Calculated properties

At the DFT-r2SCAN level, Rb2Sc2P2S [#139] shows an E_f of -1.16 eV/atom. At the DFT-PBEsol level, Rb3AsS4 [I-43m] shows an E_f of -0.86 eV/atom. According to DFT-HSE06, ZrNi6Zn [P-6m2] (remark: doubtful: it includes the strain energy of another functional's geometry) has an E_f of -0.20 eV/atom. According to TPSS, W4Ru3Al [#47] has a DOS within ~0.2 eV of EF of 1.105 states/eV per atom. According to SCAN+rVV10, Fe5RhPt2 [I4/mmm] has a DOS within ~0.2 eV of EF of 0.878 states/eV per atom, a near-EF spin polarization of -56.33 % and a largest local magnetic moment (spin contribution) of 3.042 Bohr magnetons. At the DFT-r2SCAN level, ScGaBr6 [#225] (remark: doubtful) shows an electron band mass of 0.25 m0. According to r²SCAN+D3(BJ), Ti2PtS6 [#164] has an E_f of -1.21 eV/atom. At the DFT-r2SCAN level, La2Ni4AuSi3 [#115] shows a DOS within ~0.2 eV of EF of 0.646 states/eV per atom. At the DFT-r2SCAN level, CaZrPI [R3m] (on the lattice of SrZrPI) shows a mean Fermi velocity ⟨vF⟩ of 1.479 10⁵ m/s. At the DFT-HSE06 level, Lu4Sn3GeO14 [R-3m] shows a volume per atom of 12.1 Å3/atom. At the DFT-HSE06 level, Y2MnNi4P3 [#115] shows a DOS within ~0.2 eV of EF of 0.324 states/eV per atom, a near-EF spin polarization of -0.96 % and a largest local magnetic moment (spin contribution) of 3.888 Bohr magnetons. At the r²SCAN+D3(BJ) level, CrCl6 [P-31m] shows a volume per atom of 21.9 Å3/atom. At the PET-OMAD-S (machine-learned potential) level, FeSi2 [#64] (at 4 GPa) shows a volume per atom of 11.9 Å3/atom. When FeSi2 (Cmce) at ambient pressure is measured, the volume is 12.54 Å³/atom (diffraction). According to DFT (LDA), TaNb3Co4P4 [#6] has a DOS within ~0.4 eV of EF of 0.705 states/eV per atom. At the DFT-r2SCAN level, GdY2Zn6Al6 [Fmmm] shows a volume per atom of 18.2 Å3/atom. According to vdW-DF3-opt2, NiIn5 [I4/mcm] has a calculated band gap of 0.00 eV. According to rVV10, VSn3S7Se [#156] has a DOS within ~0.4 eV of EF of 0.319 states/eV per atom, a near-EF spin polarization of 70.81 % and a largest local magnetic moment (spin contribution) of 1.238 Bohr magnetons. According to SevenNet-l3i5 (machine-learned potential), Pd2NiSn4 [R-3m] (remark: without LO-TO splitting) has a maximum zone-center phonon frequency (no LO-TO splitting) of 207 cm⁻¹. At the DFT-HSE06 level, CoNiZnO4 [#74] (at 10 GPa) shows a magnetic moment per atom of 0.14 μB per atom. At the rev-vdW-DF2 level, Pt3S4 [#12] shows a calculated band gap of 0.00 eV. According to DFT-PBEsol, FeCo4In5 [#123] (-0.8% uniaxial strain along [110]) has a calculated band gap of 0.00 eV. According to LAK, MgCd3Zn2S6 [#156] (-1% biaxial strain in the (11-20) plane) has a calculated lowest direct band-gap energy E_dir of 2.284 eV. At the MVS level, RuPtRhAl [F-43m] (on the lattice of RuPtNiAl) shows a calculated band gap of 0.00 eV. According to DFT-HSE06, MgZn5Se4Te2 [#157] has a calculated band gap of 2.24 eV. At the DFT-r2SCAN level, K4Pt2Te3Se [#8] (-0.8% biaxial strain in the (100) plane) shows a volume per atom of 31.0 Å3/atom. At the DFT (LDA) level, PbRhF6 [R-3m] (remark: doubtful: the smearing may have much effect on the result) shows a DOS within ~0.2 eV of EF of 0.813 states/eV per atom, a near-EF spin polarization of -66.39 % and a largest local magnetic moment (spin contribution) of 0.496 Bohr magnetons. According to EAM (force field), FeCoPd4Ni10 [#12] (-0.5% uniaxial strain along [010]) has a volume per atom of 12.3 Å3/atom. At the DFT-r2SCAN level, Al2Ga3As5 [#44] shows an E_f of -0.53 eV/atom. At the DFT-PBEsol level, BaAl2TiO6 [#148] shows an elastic Debye temperature θD of 512.8 K. According to DFT-r2SCAN, Pb4Cd2Te5Se [C2/m] (-2% biaxial strain in the (001) plane) has a unit cell dimension a of 7.677 Å, a b-axis lattice constant of 13.07 Å, a lattice parameter c of 7.953 Å, a density of 7.854 g/cm3, a mean nearest-neighbour (NN) spacing of 3.023 Å and a smallest first-neighbour distance of lead of 3.020 Å. According to MACE-MPA-0 (machine-learned potential), TaWN2 [#164] has a volume per atom of 10.5 Å3/atom. At the DFT-HSE06 level, PuSb [#123] (remark: doubtful: it relaxed to a cell whose proportions differ from the given one's by over 8%) shows a calculated band gap of 0.00 eV.